Computed values

AlGa2In3Sb6 [No. 115], tin-for-gallium substitution (Sn_Ga), 1-in-4 replacement
functional: HSE
remark: doubtful: it includes the strain energy of another functional's geometry
energy of substitution: 1.1 eV

Cl2I4Rb2Tc(110) [No. 12], 12.2 Å thick layer
functional: r²SCAN
specific surface energy: 0.1 J m⁻²

Bi2OSc4 [No. 139]
functional: GGA-PBEsol
C33: 121.6 GPa
C44: 14.65 GPa
polycrystalline Poisson's ratio ν (Hill average): 0.348
polycrystalline P-wave velocity: 4.215 km s⁻¹
transverse sound velocity v_t of the polycrystalline aggregate: 2.036 km s⁻¹
elastic Debye temperature θ_D: 250.3 K

Cd2MgSSe2(11-20) [No. 156], 7.8 Å thick layer
functional: r²SCAN
ionization potential (IP): 6.0 eV

CdSSeZn [No. 115]
functional: HSE
calculated widest DOS gap near the Fermi level E_F: 2.076 eV
calculated occupied-unoccupied gap: 2.076 eV
experimental value: Cd0.5Zn0.5S0.5Se0.5 (wurtzite, P63mc): band gap = 2.43 eV (film, 300 K, optical transmission)

CdF4Rb2 [No. 139]
functional: GGA-PBEsol
lowest zone-centre optic mode frequency (negative when imaginary): 45.73 cm-1

As2HfMg, (11-20) surface slab, around 8 Å in thickness, indices relative to the ordered structure's axes
functional: TASK
calculated E_g (direct): 0.588 eV

AsAuTe(100) [No. 12], 5.9 Å thick layer
functional: LDA
remark: doubtful: it includes the strain energy of another functional's geometry
specific surface energy: 0.5 J m⁻²

YNi2Al2 [I4/mmm]
functional: PET-OMat-S (machine-learned potential)
cell volume per atom: 16 Å3/atom

Se8Sn2TiZr [No. 156]
functional: SCAN0
calculated widest DOS gap near the Fermi level E_F: 1.683 eV
calculated occupied-unoccupied gap: 1.683 eV

ordered W0.25Mo0.75Ru [No. 187]
functional: GGA-PBEsol
remark: without LO-TO splitting
maximum zone-center phonon frequency (no LO-TO splitting): 230 cm-1

LaAu2Ag2 [I4/mmm], (100) surface, 4.0 Å film
functional: GGA-PBEsol
workfunction: 4.1 eV

CdMg6O8Zn [No. 12], neutral fluorine at an interstitial site (F_i), pure-element reservoirs, 32-atom supercell
functional: GGA-PBEsol
energy of formation: 0.7 eV

P4W [No. 15], tellurium-for-phosphorus substitution (Te_P) (next to 2 P and 2 W), 1-in-24 replacement
functional: HSE
electronic DOS in a window of about ±0.4 eV centered on the Fermi energy: 0.149 states/eV per atom

CaEuFe4Si4 [No. 65]
functional: AM05+U
electronic DOS in a window of about ±0.4 eV centered on the Fermi energy: 1.027 states/eV per atom
spin polarization around the Fermi energy: -16.71 %
max. atomic spin moment m_s: 6.645 μB

GeInMg2Sr [No. 107]
functional: GGA-PBEsol
electronic DOS in a window of about ±0.2 eV centered on the Fermi energy: 0.277 states/eV per atom
G_VRH: 31.43 GPa
E_Hill: 76.12 GPa
C11: 75.16 GPa
C12: 27.21 GPa
C13: 25.24 GPa

CdCrF6 [R-3], Bi substituting for Cd, 1 in 4
functional: LDA+U
total spin magnetic moment of the cell: 9 μB
max. atomic spin moment m_s: 2.273 μB

Ni2Sn3 [No. 194]
functional: LDA
remark: doubtful: it includes the strain energy of another functional's geometry
heat of formation: -0.3 eV per atom

Hg2S4Si [No. 121]
functional: GGA-PBEsol
ε_s: 16

Ga12Sc3Zr [No. 123], niobium-for-scandium substitution (Nb_Sc) (site 2 of 2), 1-in-6 replacement
functional: HSE
energy of substitution: 1.4 eV

Al2TiV(100) [No. 139], 11.6 Å thick layer
functional: r²SCAN
electronic DOS in a window of about ±0.2 eV centered on the Fermi energy: 0.646 states/eV per atom

AlN3Ti4 MAX phase, palladium-for-aluminum substitution (Pd_Al), 25% Pd substitution
functional: HSE
calculated occupied-unoccupied gap: 0.000 eV

BaCa3Pd(10-10) [No. 194], 14.1 Å thick layer
functional: r²SCAN+SOC
calculated band gap E_g: 0.0 eV

Sc4IrNi2 [R-3m]
functional: r²SCAN
cell volume per atom: 18 Å3/atom

AuCu2Sn4, (0001) surface slab, around 9 Å in thickness, indices relative to the ordered structure's axes
functional: HSE
calculated band gap E_g: 0.0 eV

Pd7Pt2 [No. 189]
functional: r²SCAN
cell volume per atom: 15 Å3/atom

AsLaPt, (110) surface slab, film thickness ~7 Å, plane indexed on the ordered lattice, Gd replacing the outermost La atoms
functional: r²SCAN
max. atomic spin moment m_s: 7.086 μB

As2Mo [No. 4]
functional: TASK
electronic DOS in a window of about ±0.4 eV centered on the Fermi energy: 0.202 states/eV per atom

G-phase Al16Ni7Ti6, iron-for-nickel substitution (Fe_Ni) (site 1 of 2), 1-in-7 replacement
functional: HISS
electronic DOS in a window of about ±0.4 eV centered on the Fermi energy: 0.277 states/eV per atom

Al2O5V [No. 63]
functional: MACE-MPA-0 (machine-learned potential)
remark: without LO-TO splitting
maximum zone-center phonon frequency (no LO-TO splitting): 794 cm-1

μ-Fe7Ta6(10-11), 8.2 Å thick layer
functional: GGA-PBEsol
specific surface energy: 3.4 J m⁻²

Hf2Si4Ta3(010) [No. 14], 10.2 Å thick layer
functional: HISS
calculated band gap E_g: 0.0 eV